First-principles data

In experiments on unstrained SnTi2 (P63/mmc), the volume is 17.81 Å³/atom (diffraction).
Task: estimate the HSE06 result for SnTi₂ (space group P6₃/mmc, hexagonal) (+3% strain applied along the [112̄0] axis).
Answer: V/N 18.2 Å^3/atom

Task: estimate the r2SCAN result for Sc₄As₂PSe (space group P4/mmm, tetragonal).
Answer: heat of formation -1.74 eV atom⁻¹

Q: What does GW (G₀W₀@HSE06) give for CoGe2F6 (space group P-1) (on the lattice of CrGe2F6)?
A: The calculated bandgap energy is 6.73 eV.

Task: estimate the mBEEF result for ZrPt₃TeSe₇ (space group P3m1, trigonal).
Answer: near-Fermi-level density of states (DOS, window half-width ≈ 0.4 eV) 0.189 states/eV per atom